β-nickel monoaluminide by GGA-PBEsol => formation energy -0.68 eV/atom; vs lab value: formation enthalpy -117 kJ/mol
LiTaO3 (lithium metatantalate) (space group P4/mbm) by GGA-PBEsol => volume 11.3 Å³/atom; vs lab value: LiTaO3 (R3c): volume 10.57 Å³/atom (293 K, diffraction)
K3Tl2AuO2Te (space group P-4m2) by TM => calculated smallest direct gap 0.698 eV
Hf2IrAl5 (space group C2/m) by r²SCAN => mean distance from the Hf site to its 12 nearest neighbours 2.877 Å
CdZn4S2Se3 (space group I-4m2) by GGA-PBEsol => formation energy -0.68 eV/atom
Hg3SeTe2 (space group I-4m2), at 4 GPa by PET-OMat-S (machine-learned potential) => lowest optical phonon at the zone centre (negative if imaginary) 15.23 cm⁻¹
BaLuO6I (space group P312) by GGA-PBEsol (remark: doubtful) => formation energy -2.06 eV/atom
Hg2GeSiP4 (space group I-4) by PET-OMAD-S+D3(BJ) (machine-learned potential) => formation energy -0.02 eV/atom
TaW5Mo4 (space group P4/mmm) by HSE (remark: doubtful: it includes the strain energy of another functional's geometry) => formation energy -0.05 eV/atom
intermetallic Ta3FeCo7Sn (space group R3m) by r²SCAN => net magnetic moment 0.91 μB/atom
CuS (copper(II) sulphide) (space group C2/m) by TM (remark: doubtful: it relaxed to a cell whose proportions differ from the given one's by over 8%) => calculated band gap 0.00 eV
Hf2FeSi (hafnium iron silicide) (space group I-4m2) by PBEsol+DMFT => largest lasting moment of a d shell in the paramagnet 0.338 μB, largest instantaneous moment of a d shell 1.781 μB, mass enhancement of the quasiparticles 1.258
WCr2PtC (space group P4/mmm) by SCAN => net magnetic moment 0.00 μB/atom
C4H2N2Te4 (space group P21/c), at 4.5 GPa by r²SCAN+rVV10 (remark: doubtful: it relaxed to a cell whose proportions differ from the given one's by over 8%) => volume 15.3 Å³/atom
Au2Zn3Ga3 (space group R32) by r²SCAN => density of states within about 0.2 eV of the Fermi level 0.184 states/eV per atom
HfV2WO10 (hafnium vanadium tungsten oxide) (space group P4), at 5 GPa by r²SCAN => lattice constant a 6.578 Å, lattice constant c 3.946 Å, density 6.070 g/cm³, mean distance to the nearest neighbour 1.744 Å, shortest distance from W to its first shell of neighbours 1.756 Å, longest distance from W to its first shell of neighbours 1.905 Å